Computed values

Hf2Zr3CN4 (space group R-3m), +0.5% biaxial strain in the (0001) plane
functional: PET-MAD-S 1.6 (machine-learned potential)
volume: 12.2 Å³ per atom

trigonal TaSiC$_{2}$ (space group P3m1)
functional: PET-MAD-S 1.6 (machine-learned potential)
volume: 12.2 Å³ per atom

cubic InF$_{3}$ (space group Pm$\bar{3}$m)
functional: PET-MAD-S 1.6 (machine-learned potential)
volume: 17.6 Å³ per atom
measured: InF3 (R-3c): volume 15.19 Å³/atom (diffraction)

orthorhombic SrEuAl$_{8}$ (space group Cmmm)
functional: PET-OMat-S (machine-learned potential)
volume: 21.8 Å³ per atom

orthorhombic MgCd$_{2}$O$_{3}$ (space group Cmc2$_{1}$)
functional: DFT (PBEsol)
volume: 13.9 Å³ per atom

rhombohedral LaFeO$_{3}$ (space group R$\bar{3}$c)
functional: DFT (PBEsol)
volume: 11.2 Å³ per atom
measured: LaFeO3 (Pnma): volume 12.10 Å³/atom (50 K, diffraction)

ringwoodite (Mg$_{2}$SiO$_{4}$)
functional: SevenNet-l3i5 (machine-learned potential)
volume: 9.7 Å³ per atom
measured: volume 9.36 Å³/atom (diffraction)

tetragonal Rb$_{3}$TiF$_{7}$ (space group P4/mbm), -0.5% biaxial strain in the (001) plane
functional: DFT (PBE)
volume: 18.8 Å³ per atom
measured: unstrained Rb3TiF7 (P4/mbm): volume 18.28 Å³/atom (diffraction)

cubic PbZrO$_{3}$ (space group Pm$\bar{3}$m)
functional: DFT (PBEsol)
volume: 14.2 Å³ per atom
measured: PbZrO3 (Pbam): volume 14.25 Å³/atom (300 K, diffraction)

cubic Li$_{2}$InPb (space group Fm$\bar{3}$m)
functional: DFT (PBEsol)
volume: 20.3 Å³ per atom

Ag2ClBr (space group P4/nmm)
functional: revPBE
volume: 24.9 Å³ per atom

cubic TlO$_{4}$Cl (space group F$\bar{4}$3m), +3% biaxial strain in the (001) plane
functional: DFT (PBE)
volume: 20.4 Å³ per atom
measured: unstrained TlO4Cl (F-43m): volume 18.36 Å³/atom (diffraction)

trigonal WMoSe$_{2}$Te$_{2}$ (space group P3m1)
functional: DFT (LDA)
volume: 21.4 Å³ per atom

tetragonal NbNi$_{9}$Al$_{2}$ (space group P4/mmm), -1.5% uniaxial strain along [100]
functional: optB88-vdW
volume: 11.7 Å³ per atom

monoclinic SnTiMoTe$_{6}$ (space group Cm)
functional: rev-vdW-DF2
volume: 27.4 Å³ per atom

B4 MgSe
functional: DFT (PBEsol)
volume: 26.1 Å³ per atom

3C-SiC (space group F$\bar{4}$3m), +2% biaxial strain in the (111) plane
functional: GFN1-xTB (tight binding)
volume: 11.6 Å³ per atom
measured: unstrained SiC (F-43m): volume 10.35 Å³/atom (diffraction)

anatase TiO$_{2}$, +2% biaxial strain in the (001) plane
functional: PBEsol+D3(BJ)
volume: 11.3 Å³ per atom
measured: unstrained TiO2 (I41/amd): volume 12.01 Å³/atom (diffraction)

zinc-blende SiGe
functional: DFT (PBE)
volume: 22.1 Å³ per atom

monoclinic LaBrCl$_{2}$ (space group Pm), +1.5% uniaxial strain along [100]
functional: SevenNet-0 (machine-learned potential)
volume: 29.2 Å³ per atom

orthorhombic Si$_{2}$GeO$_{6}$ (space group C222)
functional: PW91
volume: 14.9 Å³ per atom

tetragonal MnCoNi$_{6}$ (space group P4/mmm), -0.8% biaxial strain in the (001) plane
functional: SevenNet-0 (machine-learned potential)
volume: 11.0 Å³ per atom

FeSi-type RuSi (space group P213)
functional: RPBE
volume: 13.4 Å³ per atom

demicheleite-(Cl) (BiSCl)
functional: PBE+D3(BJ)
volume: 25.2 Å³ per atom
measured: volume 25.33 Å³/atom (diffraction)

hexagonal Be$_{3}$In (space group P$\bar{6}$m2)
functional: DFT (PBEsol)
volume: 13.2 Å³ per atom

TiCrAlC (space group P3m1), -3% uniaxial strain along [0001]
functional: SevenNet-0 (machine-learned potential)
volume: 12.3 Å³ per atom

orthorhombic CoNi$_{2}$Si$_{6}$ (space group Immm), at 2.5 GPa
functional: MACE-MPA-0 (machine-learned potential)
volume: 13.1 Å³ per atom

rhombohedral PbMgS$_{2}$ (space group R$\bar{3}$m)
functional: DFT (PBEsol)
volume: 21.5 Å³ per atom

tetragonal perovskite CsAgF$_{3}$, +0.75% uniaxial strain along [110]
functional: PET-MAD-S 1.6 (machine-learned potential)
volume: 17.4 Å³ per atom
measured: unstrained CsAgF3 (I4/mcm): volume 17.94 Å³/atom (diffraction)

cubic Ho$_{3}$Fe$_{6}$Al$_{2}$ (space group Im$\bar{3}$m)
functional: DFT (PBE)
volume: 16.4 Å³ per atom

orthorhombic IrCo$_{5}$ (space group Cmmm)
functional: MACE-MPA-0 (machine-learned potential)
volume: 11.7 Å³ per atom

trigonal MgZnO$_{2}$ (space group P3m1), P3m1 order with 17% unlike pairs
functional: MACE-MPA-0 (machine-learned potential)
volume: 12.3 Å³ per atom